Computed values

LDA gives rhombohedral Al4PAsSb2 in R3m, #160 an atomic volume of 24.6 Å3/atom. r²SCAN predicts that triclinic InLi2RbBr5Cl in P1, #1 has an ε(0) of 7.1. Measurements on FeSb2 (Pnnm) find a volume of 20.32 Å³/atom (diffraction). HSEsol gives tetragonal iron diantimonide (FeSb2) in I4/mcm, #140 an atomic volume of 20.3 Å3/atom. r²SCAN gives rhombohedral AlB5N6 in R3, #146 a cell length a of 4.596 Å, a c-axis lattice parameter of 13.00 Å, a D_calc of 3.459 g/cm³ and an average nearest-neighbor distance ⟨dNN⟩ of 1.592 Å. optB86b-vdW predicts that orthorhombic Cd3MoN4 (cadmium molybdenum nitride) in Pmn21, #31 (remark: doubtful) has a harmonic average of the effective mass of holes over crystal directions of 1.369 m_0. r²SCAN+SOC gives hexagonal Nb-Ir-Co compound NbIrCo in P63/mmc, #194 (at 8 GPa) a DOS within ~0.2 eV of EF of 0.711 states/eV per atom. rVV10 predicts that tetragonal Cd-Mn-Sn compound CdMnSn in P4/nmm, #129 (remark: not the ground state) has a DOS within ~0.4 eV of EF of 0.730 states/eV per atom and a largest single-site spin moment (m_max) of 3.337 μB. PBEsol gives HfAuAgZn in F-43m (on the lattice of HfAuCuZn) a min. optical phonon freq. at Γ (imag. as negative) of 122.8 1/cm. PBEsol gives tetragonal ordered Hf0.5Zr0.5O2 in I-4m2, #119 an atomic volume of 14.1 Å3/atom. SCAN gives trigonal Pt-Zn-Ga compound Pt2ZnGa2 in P-3m1, #164 (remark: doubtful: it includes the strain energy of another functional's geometry) an E_f of -0.69 eV atom⁻¹. r²SCAN predicts that MgCd2Se3 in Cc has a max. Γ phonon freq. (computed cell) of 286.1 1/cm and a mixing energy relative to CdSe and MgSe in the F-43m structure of 1.206 meV per atom. BLYP predicts that orthorhombic BaAg2MoS4 (barium silver molybdenum sulfide) in I222, #23 (remark: not the ground state) has a DOS within ~0.2 eV of EF of 0.208 states/eV per atom, a spin polarization P close to the Fermi level of 48.29 % and a largest single-site spin moment (m_max) of 1.313 μB.